DFT results

Task: estimate the PBEsol result for TaBi7H2 (space group C2/m).
Answer: shear modulus 15 GPa and Young's modulus 40 GPa

Q: What does Boltzmann equation in the hybrid HSE06 give for vanadium(IV) oxide(M) (temperature: 300) (remark: without scattering by spins)?
A: The mean lattice thermal conductivity at 300 K by the Boltzmann equation in HSE06 is 6.13 W/(m K), the lattice thermal conductivity in its worst direction at 300 K by the Boltzmann equation in HSE06 is 5.64 W/(m K) and the ratio of the best direction's lattice thermal conductivity to the worst's at 300 K by the Boltzmann equation in HSE06 is 1.24.
Experimentally, it has a thermal conductivity of 3.5 W/(m K) (polycrystal, 99% dense, 295 K, laser flash).

Q: What does r2SCAN+rVV10 give for cation-ordered orthorhombic zinc titanium nitride?
A: The bulk modulus is 174 GPa.

Q: What does r2SCAN+rVV10 give for BiCs3Se3 (space group P2_13)?
A: The volume is 41.8 Å³/atom.

Task: estimate the perturbation theory (r2SCAN+U) result for Cu2PbO2 (space group C2/c) (temperature: 600, bands: hse06, carriers: holes, doping: 19).
Answer: electronic permittivity, as AMSET was given it 7.0

Task: estimate the r2SCAN+U result for NiMoB2O6 (space group R-3).
Answer: largest atomic moment 1.72 μB, magnetisation 0.00 T and lead of parallel spins over the best other order -46 meV per magnetic atom

Task: estimate the r2SCAN+rVV10 result for ScCu2YTe4 (space group P2/m).
Answer: net magnetic moment 0.00 μB/atom

Q: What does r2SCAN give for Zr4Sc6MgLiN12 (space group Fmm2)?
A: The volume is 11.5 Å³/atom.

Task: estimate the HSE06 result for CdBeSi2P4 (space group I-4).
Answer: volume 18.9 Å³/atom

Q: What does Boltzmann equation in the hybrid HSE06 give for pyrochlore V2Lu2O7 (temperature: 300)?
A: The mean width of the phonons, as a share of their frequency, at 300 K by the Boltzmann equation in HSE06 is 16.91 %.

Task: estimate the r2SCAN result for ordered Na0.5Li1.5BeF4 (space group Pmma).
Answer: bulk modulus 58 GPa

Task: estimate the r2SCAN result for MgGa2SnN4 (space group Pmn21).
Answer: volume 12.6 Å³/atom